Computed values

According to r²SCAN, a sheet of CoCl2 (+1.5% uniaxial strain along a shortest lattice vector) has a net spin moment of 1.00 μB/atom.
At the GGA-PBE level, rhombohedral As2 Mg1 Sn1 in R3m shows a mean atomic volume of 28.7 Å³ per atom.
According to GGA-PBEsol, monoclinic Ge1 O8 Si3 in C2/m has a lowest optical phonon frequency at Γ (imaginary shown as negative) of 200.9 cm⁻¹, a direction-averaged optical dielectric constant of 3.666 and a polarization-averaged long-wavelength refractive index of 1.915.
According to PET-OMAD-S (machine-learned potential), WTi3Si4 in Pmm2 has a lowest optical phonon frequency at Γ (imaginary shown as negative) of 126.2 cm⁻¹.
At the DFT-LDA level, hexagonal Ga1 In1 S1 Se1 in P-6m2 shows a calculated bandgap of 0.61 eV.
According to GGA-PBE, Cs2Pb2Cl3IBr2 in Pmm2 (+1% biaxial strain in the (001) plane) has a harmonic average of the effective mass of holes over crystal directions of 0.178 m_0.
At the PET-OMAD-S+D3(BJ) (machine-learned potential) level, orthorhombic Ba1 Cl2 in Pnma (biaxially strained by -2.4% in the (001) plane) shows a mean atomic volume of 26.5 Å³ per atom. In the lab, unstrained Ba1 Cl2 (Pnma) shows a volume of 29.24 Å³/atom (diffraction).
According to DFT-LDA, orthorhombic Ag1 Br4 K1 Pd1 in Pmmm (remark: doubtful: the gap is so narrow that the bands may be inverted) has a harmonic average of the effective mass of holes over crystal directions of 0.982 m_0.